First-principles data

According to DFT-r2SCAN, KAsSe2 [No. 9] has an average volume per atom of 32.0 Å^3/atom. As measured, KAsSe2 (P1) has a volume of 30.79 Å³/atom (diffraction).
At the optB86b-vdW level, cesium arsenide [No. 185] shows a ΔHf of -0.38 eV atom⁻¹.
At the DFT-PBEsol level, CsDyCdSe3 [No. 63] shows a ΔHf of -1.36 eV atom⁻¹.
At the AM05 level, SrIn2As2 [No. 194] shows a rigidity modulus μ of the isotropic aggregate of 30.3 GPa, a tensile modulus (isotropic) of 74.8 GPa, a Poisson coefficient ν in the isotropic approximation of 0.232, a C11 of 88.4 GPa, a C12 of 24.3 GPa and a C13 of 26.6 GPa.
At the vdW-DF2 level, PdSn2 [No. 142] shows a ΔHf of -0.21 eV atom⁻¹. Experiment gives it a formation enthalpy of -150 kJ/mol, or -0.518 eV per atom (at 300 K, by direct drop calorimetry).
At the QSGW level, β-magnesium silicide (r²SCAN-relaxed geometry) shows a theoretical band gap Eg of 0.88 eV. Measurements on it find a band gap of 0.77 eV (extrapolated to 0 K).
At the BLYP level, chalcopyrite CuGaS2 [I-42d] shows a ΔHf of -0.61 eV atom⁻¹.
At the r2SCAN+D4 level, BaHgSe2 [No. 26] shows a unit-cell edge length a of 4.391 Å, a b lattice parameter of 14.981 Å and a c of 7.648 Å. Experiment gives it a = 4.358, b = 14.881, c = 7.59 Å (153 K, diffraction, on the paper's own axes).
At the rev-vdW-DF2 level, neodymium tetraboride [No. 127] shows a ΔHf of -0.59 eV atom⁻¹. Experiment gives NdB4 (P4/mbm) a formation enthalpy of -266 kJ/mol (give or take 0.016, at 298 K).
At the B3LYP level, MgAl2O4 spinel [Fd-3m] shows a frequency of the highest optical mode at Γ with LO–TO splitting of 849 cm^-1.
According to r2SCAN0, matlockite-type bismuth oxyiodide (at the r2SCAN+rVV10 geometry) has a theoretical band gap Eg of 3.22 eV. Measurements on it find a band gap of 1.7 eV (matlockite, approximate value).
According to DFT (LDA), magnetite (iron(II,III) oxide) has a spin moment at the Fe site of 3.03 μB. Experimentally, it has an ordered moment of 3.82 μB (single crystal, for Fe, 298 K, A (tetrahedral) site, 1.2% Ti, room temperature uncertain).
According to vdW-DF3-opt2, PrPt [Pnma] has an average volume per atom of 24.2 Å^3/atom.
According to BEEF-vdW, CaC2-type gadolinium dicarbide (remark: in its own antiferromagnetic order) has a net magnetization of 0.00 Bohr magnetons per atom.
At the optB88-vdW level, beta-sodium ferrite shows a spin moment at the Fe site of 3.21 μB. As measured, NaFeO2 (Pna21) has an ordered moment of 4.2 μB (β, for Fe, 290 K).
According to vdW-DF2, CuSiO3·H2O [No. 148] has a bulk modulus K of 85 GPa.
According to B3LYP, cubic cesium tin chloride [No. 221] has an average volume per atom of 37.0 Å^3/atom. Measurements on CsSnCl3 (Pm-3m) find a volume of 33.35 Å³/atom (diffraction).
At the PBE0 level, skutterudite iridium triarsenide shows a rigidity modulus μ of the isotropic aggregate of 103 GPa, a tensile modulus (isotropic) of 252 GPa, a Poisson coefficient ν in the isotropic approximation of 0.226, a C11 of 300 GPa, a C12 of 79.3 GPa and a C13 of 79.3 GPa.
According to vdW-DF2, cesium iodate [No. 160] has a unit-cell edge length a of 6.734 Å and a c of 8.405 Å. In experiments on CsIO3 (R3m), a = 6.605, c = 8.087 Å (296 K, diffraction).
According to AM05, calcium fluoride phosphate [No. 176] has a rigidity modulus μ of the isotropic aggregate of 39.6 GPa, a tensile modulus (isotropic) of 103 GPa, a Poisson coefficient ν in the isotropic approximation of 0.295, a C11 of 132 GPa, a C12 of 37.6 GPa and a C13 of 64.4 GPa. In experiments on Ca5(PO4)3F (P63/m), the shear modulus is 46.4 GPa (fluorapatite, mineral, ultrasonic), the Young's modulus is 120 GPa (single crystal), the Poisson's ratio is 0.27 (fluorapatite), the C11 is 141 GPa (fluorapatite, 298 K), the C12 is 49.99 GPa (ultrasonic) and the C13 is 56 GPa (apatite).
According to r2SCAN0, InPS4 [No. 82] (r²SCAN-relaxed geometry) has a theoretical band gap Eg of 4.47 eV. When InPS4 (I-4) is measured, the band gap is 3.44 eV.
According to DFT (LDA), NaCl-type lithium hydride has a speed of sound for longitudinal waves of 11.0 km/s, a transverse speed of sound of 7.46 km/s and a θD of 1238 K. Measurements on LiH (Fm-3m) find a longitudinal speed of sound of 10.15 km/s (polycrystal, 298 K, 7Li isotope, Voigt average of single-crystal constants, ultrasound), a transverse speed of sound of 6.83 km/s (polycrystal, 298 K, 7Li isotope, Voigt average of single-crystal constants, ultrasound) and a Debye temperature of 953 K (0 to 300 K, calorimetric, 7Li isotope, average over 0-300 K).
At the PBE+D3 level, V2CAs MAX phase shows a net magnetization of 0.00 Bohr magnetons per atom.
According to diffusion Monte Carlo, wurtzite gallium nitride [No. 186] (r²SCAN-relaxed geometry) has a cohesive energy E_coh of 4.70 eV atom⁻¹. Experimentally, it has a cohesive energy of 4.64 eV per atom (wurtzite).